First-principles data

Crystal  Symmetry  Case  Functional  Remark  Result  expt.
Sc2FeRu3C2P2  Cm  -  r2SCAN meta-GGA  -  density 6.708 g/cm³; mean distance to the nearest neighbour 2.036 Å; lattice constant a 10.97 Å; lattice constant b 3.568 Å; lattice constant c 6.767 Å; β of the conventional cell 90.63 °  -
H4CrO2Cl2  C2/m  S substituting for O, 1 in 6  DFT (PBEsol)  not the ground state  net spin moment of the cell 12 μB; largest spin moment on one atom 3.195 μB  -
tetragonal Be₁₂Pd  I4/mmm, no. 139  Ag incorporated on the Pd sublattice, 1 in 4  r2SCAN meta-GGA  -  density of states within about 0.4 eV of the Fermi level 0.173 states/eV per atom  -
ZrSe2  R-3m  sheet, 2 layers  N12-SX  -  computed smallest direct gap 1.979 eV  bulk ZrSe2 (P-3m1): smallest direct gap 1.61 eV
SrCuO6I  P312  -  r2SCAN+D3(BJ)-ATM  -  largest spin moment on one atom 1.020 μB  -
monoclinic GaGe₇Ti₄  C2, no. 5  neutral Ga on the Ge site (site 5 of 5), 48-atom cell  DFT (PBEsol)  -  density of states within about 0.4 eV of the Fermi level 0.306 states/eV per atom  -
hexagonal IrLuSn  P6̄2m, no. 189  -  r2SCAN meta-GGA  -  density of states within about 0.2 eV of the Fermi level 0.532 states/eV per atom  -
orthorhombic AsCs₂Tl  Amm2, no. 38  (010) facet, 11.2 Å film  r2SCAN meta-GGA  -  electron affinity 1.42 eV  -